formula	symmetry	method	cell volume per atom [Å3/atom]	experiment
CuScSe₂	P3m1, no. 156	r2SCAN	20.9	-
barium thiosilicate	Pnma, no. 62	r2SCANh	31.9	-
Ag₉Gd₄In₃	I4/mmm, no. 139	r2SCAN	21.3	-
CuFe₂La₄O₁₂	P1̄, no. 2	r2SCAN+U	12.2	-
LaSrZn₂	Fm3̄m, no. 225	r2SCAN	27.6	-
Rb4NiO3	Cc	r2SCAN	22.8	-
molybdenum trichloride	P3̄1c, no. 163	r2SCAN+U+rVV10	24.3	MoCl3 (C2/c): volume 22.32 Å³/atom (diffraction)
MnRhSn	P4/nmm, no. 129	r2SCAN	18.2	-
F₄KU	Pnma, no. 62	r2SCAN	15.7	-
Be₂Sc	P6/mmm, no. 191	PBE	13.8	-
RbMn3TiO8	Cm	r2SCAN	15.4	-
GeNi₂PRa	P4/nmm, no. 129	r2SCAN	20.3	-